HfSnS2Se2 (Pm); PBE+D3(BJ); mean atomic volume: 23.9 Å^3/atom
black orthorhombic cesium lead iodide; DFT (LDA) (remark: doubtful: it includes the strain energy of another functional's geometry); ΔE<sub>f</sub>: -1.30 eV/atom [expt.: formation enthalpy -538.9 kJ/mol (solution calorimetry in DMSO)]
Ga3PAs2 (Cm), +2% uniaxial strain along [010]; MACE-MPA-0 (machine-learned potential); lowest optical phonon frequency at Γ (imaginary shown as negative): 67.50 cm^-1
Ti-Pd-Zn compound TiPdZn<sub>2</sub> (P4/mmm, #123), +0.8% biaxial strain in the (100) plane; MACE-MPA-0 (machine-learned potential); mean atomic volume: 15.2 Å^3/atom
HFeO2 (P-1), at 6 GPa; DFT (LDA) (remark: doubtful); electron band mass: 4.58 m_0
potassium vanadium niobium oxide (K<sub>2</sub>VNbO<sub>6</sub>) (P4/mmm, #123); PET-OMat-S (machine-learned potential); lowest optical phonon frequency at Γ (imaginary shown as negative): -494.6 cm^-1
magnesium metastannate (I4/mcm, #140); SCAN; calculated min. direct gap: 2.228 eV
aluminum nitride (P-6m2, #187); DFT-r2SCAN; energy relative to zinc blende: 868.8 meV atom⁻¹